revPBE gives Ag in Fm-3m a cell volume per atom of 18 Å3/atom. In the lab, it shows a volume of 17.05 Å³/atom (293 K, diffraction).
MACE-MPA-0 (machine-learned potential) predicts that cubic Fe2 Hg1 S4 in Fd-3m has a cell volume per atom of 18 Å3/atom.
DFT (PBEsol) gives rhombohedral In6 O12 W1 in R-3 (+1% uniaxial strain along [11-20]) a cell volume per atom of 12 Å3/atom. When unstrained In6 O12 W1 (R-3) is measured, the volume is 12.19 Å³/atom (diffraction).
DFT (PBEsol) gives monoclinic Cr1 Na1 O2 in C2/m a cell volume per atom of 10 Å3/atom.
MEAM (force field) predicts that α-Ti in P6_3/mmc (+1.6% biaxial strain in the (0001) plane) has a cell volume per atom of 18 Å3/atom. Experiment gives unstrained Ti (P63/mmc) a volume of 17.66 Å³/atom (diffraction).
r2SCAN+D3(BJ) gives Ga2NP in P3m1 a cell volume per atom of 15 Å3/atom.
DFT (PBEsol) predicts that δ-TaN in Fm-3m has a cell volume per atom of 10 Å3/atom. As measured, TaN (P6/mmm) has a volume of 11.31 Å³/atom (diffraction).
PET-OMat-S (machine-learned potential) gives cubic Co4 Mo1 W1 in F-43m a cell volume per atom of 12 Å3/atom.